Relaxed structures from a DFT study of Cr on Cd's site in CdS (P63mc)

They can include metastable forms and reference structures, such as a clean host or a free molecule. Learned potentials proposed many of the starting structures, and made any amorphous part.

A periodic cell (Cd23CrS24, charge +4), relaxed in DD-RSH-CAM with forces of up to 0.14 eV/Å left:
48
Lattice="8.2872 0 -6.7361 -4.1436 7.1769 -6.7361 4.1436 7.1769 6.7361" pbc="T T T"
S 4.118 4.796 -7.576
S 6.212 8.342 -7.624
S 2.056 8.394 -7.618
Cd 6.185 5.965 -6.751
Cd 4.149 9.567 -6.756
Cr 8.277 2.384 -6.743
Cd 4.141 2.453 -6.677
Cd -2.117 5.973 -6.668
Cd 2.064 6.018 -6.73
Cd 8.279 9.537 -6.732
Cd 6.249 13.121 -6.748
S 8.287 2.388 -4.496
S 4.132 2.391 -4.158
S -2.064 5.968 -4.154
S 2.042 5.976 -4.186
S 6.206 5.98 -4.229
S 0.006 9.586 -4.225
S 4.14 9.57 -4.202
S 8.299 9.552 -4.185
S 6.235 13.155 -4.235
Cd 6.195 1.169 -3.418
Cd -0.001 4.727 -3.386
Cd 4.129 4.792 -3.377
Cd 8.272 4.817 -3.417
Cd -2.033 8.37 -3.421
Cd 2.051 8.373 -3.371
Cd 6.204 8.357 -3.374
Cd 8.275 11.944 -3.368
Cd 0.016 11.959 -3.367
Cd 4.164 11.969 -3.381
S 8.317 4.79 -0.88
S 4.165 4.8 -0.839
S 2.047 8.309 -0.827
S 6.266 8.385 -0.825
S 0.02 11.942 -0.836
S 4.099 12.017 -0.836
S 1.83 1.326 -0.739
S 0.01 4.507 -0.737
S 10.572 8.498 -0.737
Cd 4.135 9.572 -0.075
Cd 4.162 2.43 -0.009
Cd 6.251 5.977 0.003
Cd 2.13 5.943 0.064
S 4.143 9.568 2.472
S 2.081 5.991 2.587
S 6.226 6.005 2.562
Cd 2.104 8.397 3.34
Cd 6.174 8.397 3.347
